First-principles data

MgP4 (space group P21/c), at 10 GPa by PET-MAD-S 1.6 (machine-learned potential) -> mean atomic volume 17.6 Å³/atom; vs measured: MgP4 (P21/c) at ambient pressure: volume = 19.46 Å³/atom (diffraction)
Ta$_{2}$RuRh (space group Fm$\bar{3}$m, No. 225) by SCAN -> enthalpy of formation -0.28 eV/atom
Tl2GeClBr3 (space group Immm) by DFT-r2SCAN -> hole effective mass (harmonic mean over directions) 0.145 mₑ
Rb$_{2}$H$_{2}$Te (space group C2/c, No. 15) by r2SCAN+D3(BJ)-ATM -> average electron effective mass 0.82 mₑ
Li$_{2}$CdI$_{4}$ (space group C2/m, No. 12) by LC-ωPBE (remark: without LO-TO splitting) -> maximum zone-center phonon frequency (no LO-TO splitting) 322 cm^-1
YNiAuZn (space group R3m, No. 160) by HISS -> Θ$_{D}$ (elastic) 238.8 K
Rb$_{3}$Ag$_{2}$AuCl$_{6}$ (space group C2/m, No. 12) by DFT-HSE06 -> computed minimum direct band gap 4.867 eV, Voigt–Reuss–Hill shear modulus 1.46 GPa, Hill-averaged Young's modulus 4.15 GPa, ν (Hill average) 0.419, v$_{L}$ (polycrystal) 1.944 km/s, v$_{t}$ (polycrystal) 0.725 km/s
L21 VNi$_{2}$Al by DFT-PBEsol -> average DOS within approximately ±0.2 eV of the Fermi level 0.966 states/eV per atom, avg. Fermi velocity v$_{F}$ 2.314 10⁵ m/s
Na$_{2}$AgAuSe$_{2}$ (space group P$\bar{6}$m2, No. 187) by DFT-PBEsol -> mean atomic volume 22.4 Å³/atom
Cs3H2Br (space group P-3m1) by DFT-r2SCAN -> computed band gap 3.11 eV
Rb$_{2}$TeO$_{2}$F$_{4}$ (space group I4/m, No. 87) by DFT-PBEsol -> computed band gap 3.31 eV
CsBiSeTe (space group R3m, No. 160) by DFT-HSE06 -> computed minimum direct band gap 1.921 eV